Simulation summary

GaAl4AsSb4 (Cm) | r2SCAN | lattice parameter along the a axis 14.23 Å | cell parameter along the b axis 4.297 Å | c-axis length 10.51 Å | D_calc 4.390 g/cm^3 | mean NN distance 2.588 Å | interaxial angle β in the conventional cell 119.5 degrees
orthorhombic CrI2 | HSE06+D3 | lattice parameter along the a axis 3.937 Å | cell parameter along the b axis 7.674 Å | c-axis length 13.82 Å | D_calc 4.863 g/cm^3 | mean NN distance 2.747 Å [expt.: a = 3.92, b = 7.572, c = 13.562 Å (orthorhombic layered, single crystal, 300 K, single-crystal X-ray diffraction, on the paper's own axes); CrI2 (phase not stated): density 5.2 g/cm³]
LaIn2O4 (Cmcm) | r2SCAN | volume 14.3 A^3/atom
LaPt3B (P4mm) | SCAN | near-Fermi-level density of states (DOS, window half-width ≈ 0.2 eV) 0.127 states/eV per atom
EuPtGe3 (I4mm), applied [100]–[001] shear of +1.5% | PBEsol | near-Fermi-level density of states (DOS, window half-width ≈ 0.2 eV) 0.788 states/eV per atom | spin polarization near the Fermi level 59.09 % | largest atomic spin magnetic moment 6.517 μ_B | E_strained − E_unstrained 0.516 meV per atom | σ_shear 0.553 GPa
TiNi2Pt (P4/mmm), -3% isotropic strain within the (001) plane | N12 | volume 12.1 A^3/atom
CoMo2Ru3 (P-6m2) | r2SCAN | near-Fermi-level density of states (DOS, window half-width ≈ 0.2 eV) 0.925 states/eV per atom | spin polarization near the Fermi level -17.12 % | largest atomic spin magnetic moment 1.889 μ_B
Sb3Ga3N5As (P3m1), +1% isotropic strain within the (0001) plane | HSE06+D3(BJ) | near-Fermi-level density of states (DOS, window half-width ≈ 0.4 eV) 0.153 states/eV per atom
ferrocene (C10H10Fe) (P2_1/c), 1 GPa | TASK | theoretical energy band gap 3.28 eV
RbMgAgTe2 (I-4m2) | WC | theoretical energy band gap 1.47 eV
Ti3WCo2Ge3 (Amm2) | AM05 | theoretical energy band gap 0.00 eV
L12 PuPd3 (Pm-3m) | r2SCAN (remark: not the ground state) | E_f -0.71 eV/atom